formula & space group & system & theory & average volume per atom [Å3/atom] & experiment \\
\hline
w-boron nitride & - & - & GFN1-xTB (tight binding) & 6 & BN (F-43m): volume 5.91 Å³/atom (diffraction) \\
rock-salt rubidium iodide & - & - & DFT (PBEsol) & 49 & volume 49.47 Å³/atom (diffraction) \\
δ′-niobium mononitride & - & - & DFT (PBEsol) & 10 & volume 10.55 Å³/atom (diffraction) \\
lucabindiite (KAs₄O₆Cl) & - & - & DFT-LDA & 17 & volume 17.68 Å³/atom (diffraction) \\
L12 scandium trialuminide & Pm3̄m & - & revPBE & 18 & - \\
CaZn₅ & P6/mmm & - & DFT-LDA & 16 & - \\
potassium tetrabromopalladate (K₂PdBr₄) & P4/mmm & - & DFT-LDA & 30 & volume 33.79 Å³/atom (diffraction) \\
elemental silver (Ag) & Fm3̄m & - & DFT (PBEsol) & 17 & volume 16.87 Å³/atom (diffraction) \\
Si2GeSn & P-4m2 & -2% biaxial strain in the (001) plane & DFT (PBEsol) & 23 & - \\
hexagonal niobium diboride & - & - & DFT (PBEsol) & 9 & - \\
Pb₃STe₂ & P3̄m1 & - & DFT (PBEsol) & 31 & - \\
niobium monophosphide (NbP) & I4₁md & at 3 GPa & DFT-LDA & 15 & - \\
GaBAs2 & P-4m2 & -1.2% biaxial strain in the (001) plane & MS2 & 18 & - \\
Ta₂NbCN₂ & P6̄m2 & - & r2SCAN meta-GGA & 11 & - \\
ZrTaCN & P3m1 & - & revPBE & 12 & - \\
beta-elemental tin & - & at 8 GPa & DFT (PBEsol) & 24 & Sn (I41/amd) at ambient pressure: volume 27.05 Å³/atom (diffraction) \\
diamond-cubic Ge & Fd-3m & at 2 GPa & DFT (PBEsol) & 22 & Ge (Fd-3m) at ambient pressure: volume 22.64 Å³/atom (298 K, diffraction) \\
Co₂ScSi₂ & I4/mmm & - & DFT-LDA & 13 & - \\
Ti2CN & P4/mmm & 1 + 1 superlattice & DFT (PBEsol) & 10 & - \\
BeZnS₂ & P4̄m2 & - & DFT-LDA & 16 & - \\
TiZrVC₂ & R3m & - & PET-OMat-S (machine-learned potential) & 13 & - \\
LiYSe₂ & R3̄m & - & PET-OMAD-S (machine-learned potential) & 22 & - \\
ordered Ga₀.₅Al₀.₅P & P3m1 & - & r2SCAN meta-GGA & 21 & - \\
RbYS2 & R-3m & - & DFT (PBEsol) & 26 & volume 26.95 Å³/atom (302 K, diffraction) \\
HgZnSeTe & Pmm2 & - & DFT (PBEsol) & 28 & - \\
body-centered cubic molybdenum & - & at 10 GPa & MACE-MPA-0 (machine-learned potential) & 15 & Mo (Im-3m) at ambient pressure: volume 15.57 Å³/atom (diffraction) \\
calcium magnesium nitride (CaMg₂N₂) & P3̄m1 & - & DFT (PBEsol) & 13 & - \\
Li & Im-3m & started as I-43d & DFT (PBE) & 20 & volume 21.05 Å³/atom (20 K, diffraction) \\
ordered AlP₀.₅As₀.₅ & P3m1 & +1.2% isotropic strain within the (0001) plane & PET-MAD-S 1.6 (machine-learned potential) & 22 & - \\
LiZnN & F-43m & - & r²SCAN+D3(BJ) & 9 & volume 9.67 Å³/atom (diffraction) \\
lithium nitrate (LiNO₃) & R3̄c & - & RPBE & 11 & - \\
CaF2-type nickel disilicide & - & at 15 GPa & r2SCAN meta-GGA & 12 & NiSi2 (Fm-3m) at ambient pressure: volume 13.17 Å³/atom (diffraction) \\